First-principles data

formula  symmetry  case  measured  method  remark  result
AlGa2PAs2(100)  Imm2, no. 44  8.0 Å thick  -  HSE06@PBE  -  calculated smallest direct gap 2.022 eV
CdSe(11-20)  P63/mmc, no. 194  6.1 Å thick  CdSe (wurtzite, P63mc): electron affinity = 4.95 eV (300 K)  PBE  -  electron affinity 4.71 eV
Cu2Al3  P-3m1  (0001) surface, 20.2 Å film  -  PBE  -  surface energy 1.12 J/m2
TiSeTe  R3m, no. 160  two-dimensional crystal, 5 monolayers  -  PBE+D3(BJ)  -  cleavage energy 0.51 J/m2
ordered Hg0.5Zn0.5S0.5Se0.5  P3m1, no. 156  -  -  PBE  -  bulk modulus 53 GPa
In5GaAs5P  Pm, no. 6  -  -  LDA  -  mean distance from P to its 4 nearest neighbours 2.499 Å; mean distance from As to its 4 nearest neighbours 2.584 Å
AuCuSn2  Imm2  (010) surface, 15.7 Å film  -  PET-OMat-S (machine-learned potential)  -  surface energy 0.87 J/m2
CaMgSi  F-43m  -  -  PBE0  doubtful: it includes the strain energy of another functional's geometry  energy of mixing from Mg2Si and Ca2Si in the Fm-3m structure -49.95 meV/atom
In5AlN6  P-4m2  C substituting for N (site 3 of 3), 16.7% C  -  PBEsol  -  lattice constant a 3.437 Å; lattice constant c 15.08 Å; mean distance from the doped site to its 4 nearest neighbours 2.131 Å; change in volume per atom 2.051 %
NbSe2  P63/mmc  sheet, 2 layers  NbSe2 (P63/mmc): work function = 5.9 eV  r2SCAN  -  work function 5.71 eV
alpha-SnSe  Pnma  sheet, 2 layers  SnSe (orthorhombic (GeS-type, Pnma)): electron affinity = 4.03 eV ((100) face, photoemission plus optical absorption)  rev-vdW-DF2  -  electron affinity 3.74 eV
rock-salt SrSe(110)  Fm-3m, no. 225  13.2 Å thick  SrSe (Fm-3m): electron affinity = 1.77 eV (temperature dependence of conductivity and thermionic emission)  rev-vdW-DF2  -  electron affinity 2.59 eV
ordered Ba0.5Sr0.5HfO3  Amm2, no. 38  -  -  MACE-MPA-0 (machine-learned potential)  -  bulk modulus 147 GPa
YAl2Ge2(11-20)  P-3m1, no. 164  8.5 Å thick  -  LDA  doubtful: it includes the strain energy of another functional's geometry  surface energy 1.21 J/m2
ordered Sb2Se0.5Te2.5  -  two-dimensional crystal  -  r2SCAN  -  calculated widest gap near the Fermi level 0.733 eV; calculated gap between filled and empty levels 0.733 eV
ordered Mo0.5W0.5N  P-6m2, no. 187  Sn-on-Mo substitution (Sn(Mo)) (site 1 of 2), 16.7% Sn substitution  -  r2SCAN  -  mean distance from the doped site to its 6 nearest neighbours 2.685 Å; change in volume per atom 4.694 %
ordered GeS0.5Se0.5  -  neutral S vacancy (V(S)) in a sheet, 32 atoms per supercell  -  PBE0@PBE  -  ionization potential 4.96 eV
Ga5AsSb4  I-4  -  -  MACE-MPA-0 (machine-learned potential)  -  shear modulus (Hill average) 26.29 GPa; Young's modulus (Hill average) 66.89 GPa; elastic constant C11 77.86 GPa; elastic constant C12 30.95 GPa; elastic constant C13 38.29 GPa; elastic constant C33 69.88 GPa
4H-CdI2  -  two-dimensional crystal, 3 monolayers  CdI2 (P63mc): smallest direct gap = 3.8 eV (at an unstated temperature, by optical reflectivity, on a single crystal)  HSE06@PBE  -  calculated smallest direct gap 3.328 eV
BiInTe3  C2/m, no. 12  -  -  PBE+D3(BJ)  -  density 7.320 g/cm³; mean distance to the nearest neighbour 3.006 Å; lattice constant a 19.93 Å; lattice constant b 4.338 Å; lattice constant c 7.473 Å; β of the conventional cell 97.18 °
ordered In0.8Ga0.2P  R3m, no. 160  -  -  PBE  -  electron effective mass 0.06 m_e
PtNiSi2  Pmc21, no. 26  -  -  PBEsol  -  lattice constant a 3.430 Å; lattice constant b 5.784 Å; lattice constant c 5.371 Å
willemite-II Si3N4  I-43d  neutral N vacancy, 28-atom cell, N-rich  -  PBE  doubtful: it includes the strain energy of another functional's geometry  formation energy 5.19 eV
MoReS4  Cm, no. 8  -  -  vdW-DF-cx  -  density of states within about 0.2 eV of the Fermi level 0.439 states/eV per atom